Calculated properties

Within DD-r2SCANH with spin-orbit coupling, TeO3 [R-3c] is found to have a calculated VBM–CBM gap of 3.85 eV. Experimentally, TeO3 (R-3c) has a band gap of 3.25 eV (VF3-type rhombohedral (phase I, beta-TeO3), powder).
Li2GeSe3 [Cmc2_1] was studied in HSE06, where its calculated VBM–CBM gap equals 2.59 eV.
Within HSE06, BiZnAsBr2 [Pm] is found to have a calculated VBM–CBM gap of 1.31 eV.
LiSr2CuH6 [I4/mmm] (non-spin-polarized) was studied in r2SCAN+rVV10, where its calculated VBM–CBM gap equals 0.80 eV.
Within r2SCAN+rVV10, NaGaI4 [I-4] is found to have a calculated VBM–CBM gap of 3.12 eV.
Within HSE06, AlVO4 [I4_1/a] is found to have a calculated VBM–CBM gap of 4.33 eV.
Within HSE06, MoO3·H2O [P-1] is found to have a calculated VBM–CBM gap of 4.67 eV.
W2TcAsSe5 [Cm] was studied in optB86b-vdW, where its calculated VBM–CBM gap equals 0.96 eV.
Within HSE06, CuZn2GaTe4 [P-42m] is found to have a calculated VBM–CBM gap of 0.96 eV.
Within G0W0 with spin-orbit coupling, CsCl-type TlBr is found to have a calculated VBM–CBM gap of 2.64 eV. As measured, it has a band gap of 2.7 eV.
Within HSE06, As8O13 [R3m] is found to have a calculated VBM–CBM gap of 5.28 eV.
Within HSE06, perovskite HgTiO3 [R-3c] is found to have a calculated VBM–CBM gap of 2.79 eV.
KBa4Bi3O [I4/mcm] was studied in HSE06, where its calculated VBM–CBM gap equals 1.34 eV.
Within HSE06, BaSrNp2N6 [I222] is found to have a calculated VBM–CBM gap of 1.43 eV.
Within evGW0, Rb2HgTe2 [Ibam] is found to have a calculated VBM–CBM gap of 2.78 eV.
In4SiF8 [P-1] was studied in r2SCAN, where its calculated VBM–CBM gap equals 0.00 eV.
Cs2Cu2SnTe4 [C222] was studied in HSE06, where its calculated VBM–CBM gap equals 0.83 eV.
In2(BF4)F [C2/m] was studied in r2SCAN, where its calculated VBM–CBM gap equals 3.11 eV.
Within vdW-DF-cx, Bi4Po3 [R-3m] is found to have a calculated VBM–CBM gap of 0.00 eV.
RbZn4AsP2 [P4/mmm] was studied in HSE06, where its calculated VBM–CBM gap equals 0.96 eV.
CuAuS [Cmcm] was studied in HSE06, where its calculated VBM–CBM gap equals 1.16 eV.
Ba3O2(O2) [Imm2] was studied in HSE06, where its calculated VBM–CBM gap equals 3.96 eV.
CaMgTe2 [R-3m] was studied in HSE06, where its calculated VBM–CBM gap equals 2.39 eV.
Bi2Te [P-3m1] was studied in r2SCAN+D4, where its calculated VBM–CBM gap equals 0.00 eV.